When VTaC2 in P4/mmm is calculated with SevenNet-l3i5 (machine-learned potential), the average volume per atom is 10.4 A^3/atom.

When BaSrHfTiO6 in Pmmm, orthorhombic is calculated with PBEsol, the average volume per atom is 13.1 A^3/atom.

We ran rev-vdW-DF2 on GeBi2Te4 in R-3m and found that its average volume per atom is 32.5 A^3/atom. Experiment gives it a volume of 29.61 Å³/atom (diffraction).

We ran PET-MAD-S 1.6 (machine-learned potential) on Ge2SiN4 in I-42d, tetragonal and found that its average volume per atom is 10.6 A^3/atom.

We ran LDA on rock-salt ScN in Fm-3m and found that its average volume per atom is 10.9 A^3/atom. In experiments on ScN (Fm-3m), the volume is 11.46 Å³/atom (diffraction).

We ran PBEsol on SiCO4 in C2221, orthorhombic and found that its average volume per atom is 10.2 A^3/atom.

We ran r²SCAN on Na3LiNb4O12 (sodium lithium niobium oxide) in C2, monoclinic and found that its average volume per atom is 13.5 A^3/atom.

We ran rSCAN on ordered Al0.75In0.25 in Pm-3m, cubic and found that its average volume per atom is 18.5 A^3/atom.

We ran r2SCAN+D3(BJ) on MoSTe in R3m, rhombohedral and found that its average volume per atom is 21.1 A^3/atom.

We ran PBE+D3(BJ) on skippenite (Bi2Se2Te) in R-3m and found that its average volume per atom is 29.9 A^3/atom. In experiments on Bi2Se2Te (R-3m), the volume is 29.43 Å³/atom (diffraction).

When CdSnO3 (cadmium tin oxide) in C2/m, monoclinic is calculated with PBE+D3, the average volume per atom is 13.8 A^3/atom.

We ran PBEsol on W2MoSi6 in C222 and found that its average volume per atom is 13.3 A^3/atom.